{"formula": "InCrO3", "sg": "R3c", "case": "(10-10)-plane biaxial strain: -2%", "xc": "DFT-PBE", "lattice constant c [Å]": 13.58, "density [g/cm³]": 6.485, "mean distance to the nearest neighbour [Å]": 2.001, "shortest distance from O to its first shell of neighbours [Å]": 1.963, "longest distance from O to its first shell of neighbours [Å]": 2.309, "strain normal to the (10-10) plane [%]": 1.741}
{"formula": "K2Mn2F7", "sg": "Imma", "xc": "PBE+U", "energy of formation [eV/atom]": -3.0}
{"formula": "ordered Si0.125Ge0.875", "sg": "P-43m", "case": "(111)-plane biaxial strain: +1.6%", "xc": "Tersoff (force field)", "remark": "without LO-TO splitting", "top optical phonon [cm-1]": 405}
{"formula": "HfSSe", "sg": "P3m1", "xc": "DFT (LDA)", "shear modulus (Hill average) [GPa]": 32.83, "Young's modulus (Hill average) [GPa]": 79.59, "elastic constant C11 [GPa]": 142.3, "elastic constant C12 [GPa]": 29.29, "elastic constant C13 [GPa]": 13.36}
{"formula": "Hg3S2Se", "sg": "P3m1", "xc": "mBJ", "remark": "doubtful: the gap is so narrow that the bands may be inverted", "mean electron mass [m_e]": 0.04}
{"formula": "ZrSe2", "case": "sheet", "xc": "DFT-PBEsol", "ionization energy [eV]": 5.5}
{"formula": "ordered AlP0.75As0.25", "sg": "Amm2", "case": "(001)-plane biaxial strain: -3.6%", "xc": "PW91", "theoretical band gap [eV]": 1.0}
{"formula": "Cr3RuAs4", "sg": "P2/m", "xc": "PET-OMat-S (machine-learned potential)", "bulk modulus [GPa]": 108}
{"formula": "ErFe2As2", "sg": "P4/nmm", "xc": "DFT-PBE", "volume [Å³/atom]": 16}
{"formula": "Ba4AlFeNb2O12", "sg": "Amm2", "case": "+4.5% strain applied along the [010] axis", "xc": "PBEsol+U", "net moment [μB/atom]": 0.2}
{"formula": "AuCuCd4Sn4", "sg": "C2", "xc": "MACE-MPA-0 (machine-learned potential)", "energy of formation [eV/atom]": 0.0}
{"formula": "Mo4SeTe7", "sg": "Pm", "case": "+1% uniaxial strain along [100], other dimensions held", "xc": "optB88-vdW", "density of states within about 0.4 eV of the Fermi level [states/eV per atom]": 0.382}
{"formula": "VZrS2Se2", "case": "sheet", "xc": "DFT-PBE", "work function [eV]": 5.6}
{"formula": "ordered Sn0.5Si0.5O2", "sg": "Cmmm", "xc": "DFT-PBEsol", "remark": "without LO-TO splitting", "top optical phonon [cm-1]": 828}
{"formula": "Ti2HfMoC4", "sg": "C2/m", "case": "-2.4% strain applied along the [010] axis", "xc": "PET-OMAD-S (machine-learned potential)", "energy relative to the unstrained cell [meV/atom]": 7.455, "uniaxial stress, positive in tension [GPa]": -9.712}
{"formula": "ordered In0.5Ga0.5Sb", "sg": "F-43m", "xc": "PET-MAD-S 1.6 (machine-learned potential)", "volume [Å³/atom]": 32}
{"formula": "B1 SrO", "expt.": "volume = 17.19 Å³/atom (298 K, diffraction)", "xc": "SevenNet-l3i5 (machine-learned potential)", "volume [Å³/atom]": 18}
{"formula": "TiGeO4", "sg": "Cmmm", "case": "at 2.5 GPa", "xc": "GW (G0W0@PBEsol)", "theoretical band gap [eV]": 3.0}
{"formula": "ordered Ba0.8Ca0.2O", "sg": "I4/mmm", "xc": "MS2", "remark": "doubtful: it includes the strain energy of another functional's geometry", "energy of formation [eV/atom]": -2.6}
{"formula": "InGaAl4As6", "sg": "C222", "case": "(001) in-plane biaxial strain of +2.4%, no out-of-plane cell relaxation", "xc": "DFT-PBEsol", "hole mass (harmonic mean over directions) [m_e]": 0.138, "energy relative to the unstrained cell [meV/atom]": 12.20, "mean in-plane stress, positive in tension [GPa]": 3.332}
{"formula": "NbWMoS6", "sg": "Cm", "xc": "PBE+D3(BJ)", "shortest distance from W to its first shell of neighbours [Å]": 2.392, "longest distance from W to its first shell of neighbours [Å]": 2.416}
{"formula": "Si3CO8", "sg": "C2", "case": "(001) in-plane biaxial strain of +1.5%, no out-of-plane cell relaxation", "xc": "PBE+D3", "hole mass (harmonic mean over directions) [m_e]": 2.164}
{"formula": "HfMoN2", "sg": "P-6m2", "xc": "DFT-PBE", "remark": "doubtful: it includes the strain energy of another functional's geometry", "energy of formation [eV/atom]": -0.9}
{"formula": "HfTa3C4", "sg": "C2/m", "case": "+1% biaxial strain in the (100) plane", "xc": "DFT-r2SCAN", "longest distance from Ta to its first shell of neighbours [Å]": 2.268, "strain normal to the (100) plane [%]": -0.627}
{"formula": "CaFCl", "sg": "P4/nmm", "case": "(001) in-plane biaxial strain of +1.5%, no out-of-plane cell relaxation", "xc": "r2SCAN+D3(BJ)", "remark": "doubtful", "hole mass (harmonic mean over directions) [m_e]": 1.893}
{"formula": "KNaNb2O6", "sg": "R3m", "xc": "DFT-r2SCAN", "remark": "doubtful", "hole mass (harmonic mean over directions) [m_e]": 1.659}
{"formula": "IrCuAl", "sg": "Fmmm", "xc": "DFT-PBEsol", "theoretical band gap [eV]": 0.0}
{"formula": "β-SiBr4", "case": "-0.75% strain applied along the [001] axis", "xc": "r2SCAN+D3(BJ)", "mean electron mass [m_e]": 0.73}
{"formula": "YFeCo3C", "sg": "P6/mmm", "xc": "DFT-PBE", "volume [Å³/atom]": 12}
{"formula": "Li2ZnSnS4", "sg": "Pmn21", "expt.": "Li2ZnSnS4 (Pc): band gap = 2.87 eV (powder, diffuse reflectance)", "xc": "HSE06@PBE", "theoretical smallest direct gap [eV]": 2.844}
{"formula": "BiTaC2", "sg": "P63mc", "xc": "PBE+D3(BJ)", "energy of formation [eV/atom]": 0.8}
{"formula": "In2Al2P3As", "sg": "R3m", "case": "(0001)-plane biaxial strain: -2.4%", "xc": "DFT-PBE", "mean electron mass [m_e]": 0.27}